Task: estimate the PBE+D3(BJ) result for ReSSe [P6$_3$mc].
Answer: average volume per atom 18 Å³ per atom

Q: What does r²SCAN give for face-centered cubic titanium?
A: The average volume per atom is 17 Å³ per atom.
As measured, Ti (P63/mmc) has a volume of 17.66 Å³/atom (diffraction).

Q: What does DFT-LDA give for LiNbO3-type zinc metagermanate (+1% biaxial strain in the (10-10) plane)?
A: The direction-averaged hole mass m$_h$ (harmonic mean) is 2.430 mₑ, the strain energy per atom is 2.220 meV atom⁻¹ and the avg. in-plane stress (+ = tension) is 3.769 GPa.

Q: What does rev-vdW-DF2 give for PdSeS [Pca2$_1$] (-3% uniaxial strain along [010])?
A: The average volume per atom is 20 Å³ per atom.

Task: estimate the GGA-PBEsol result for KO4I [I41/a] (remark: without LO-TO splitting).
Answer: maximum zone-center phonon frequency (no LO-TO splitting) 825 cm-1

Q: What does revPBE give for Fe$_3$Lu$_2$Si$_5$ [Ibam]?
A: The calculated bandgap energy is 0.0 eV.
Experiment gives Fe3Lu2Si5 (Sc2Fe3Si5 type, P4/mnc) a band gap of 0 eV (a metal, no gap).

Q: What does optB86b-vdW give for Re$_2$Nb$_2$S$_3$Se$_5$ [P3m1]?
A: The N(E) within ~0.4 eV of E$_F$ is 0.772 states/eV per atom.

Q: What does r²SCAN give for AlGaCu$_2$O$_4$ [P$\bar{3}$m1]?
A: The average volume per atom is 10 Å³ per atom.